Simulation summary

Crystal & Symmetry & Case & Theory & Remark & Volume per atom [Å³ per atom] & lab value \\
\hline
Se4 Ti1 Zr3 & Fdd2 & -2.4% biaxial strain in the (100) plane & DFT (r2SCAN) & - & 19 & - \\
Zr2Co3Ni & R-3m & +0.75% biaxial strain in the (10-10) plane & hybrid DFT (HSE06) & - & 13 & - \\
A15 Ta$_3$Sn & - & at 8 GPa & MACE-MPA-0 (machine-learned potential) & - & 18 & Ta3Sn (Pm-3n) at ambient pressure: volume 18.36 Å³/atom (diffraction) \\
I1 Mg1 Ni1 P1 & Pmm2 & - & MACE-MPA-0 (machine-learned potential) & - & 25 & - \\
monoclinic BaBiO$_3$ & C2/m & +3% uniaxial strain along [001] & WC & - & 17 & unstrained BaBiO3 (C2/m): volume 16.51 Å³/atom (diffraction) \\
Co8 Mo1 Nb2 Ta1 & P3m1 & - & hybrid DFT (HSE06) & doubtful & 13 & - \\
As2 Pt1 Rb4 & R$\bar{3}$m & at 4.5 GPa & vdW-DF3-opt2 & - & 32 & - \\
Mo1 Ti1 & Pmmn & - & DFT (r2SCAN) & - & 16 & - \\
Cs2 Hg1 Se2 & C2/m & - & DFT (PBEsol) & - & 42 & Cs2 Hg1 Se2 (Pbam): volume 39.83 Å³/atom (100 K, diffraction) \\
SiGe & P-6m2 & +0.75% biaxial strain in the (10-10) plane & GFN1-xTB (tight binding) & - & 23 & - \\
Tl2MnF5 & P4/mmm & - & PET-OMat-S (machine-learned potential) & - & 20 & - \\
Al1 Co2 Rh2 Ti2 Zn1 & P$\bar{4}$m2 & - & MACE-MPA-0 (machine-learned potential) & - & 13 & - \\
Ag1 Cu1 Mn4 Pt2 & C222 & - & DFT (r2SCAN) & - & 15 & - \\
HfTi3O8 & Immm & +0.8% uniaxial strain along [100] & PET-MAD-S 1.6 (machine-learned potential) & - & 11 & - \\
Pb5Se2S2Te & Immm & - & GAM & - & 32 & - \\
Mn3Co3Ni2 & Immm & +2% biaxial strain in the (100) plane & DFT (PBEsol) & - & 11 & - \\
Ni4SnSb & P4mm & - & DFT (PBEsol) & - & 14 & - \\
rutile WO$_2$ & P4$_2$/mnm & +1% biaxial strain in the (100) plane & AM05 & - & 11 & unstrained WO2 (P21/c): volume 11.09 Å³/atom (diffraction) \\
C6 Nb2 Ti1 W3 & P4mm & - & PET-OMat-S (machine-learned potential) & - & 11 & - \\
LaAlP2O6 & R-3m & - & DFT (r2SCAN) & - & 12 & - \\
C1 N5 Zr6 & C2/m & +1% uniaxial strain along [010] & DFT (r2SCAN) & - & 12 & - \\
Na8SF6 & R-3 & - & DFT (PBEsol) & - & 16 & - \\
H1 Na1 S1 & P4/nmm & - & r2SCAN+D4 & - & 19 & - \\
Bi2 O9 Si3 & P6$_3$/m & at 4 GPa & DFT (PBEsol) & - & 13 & - \\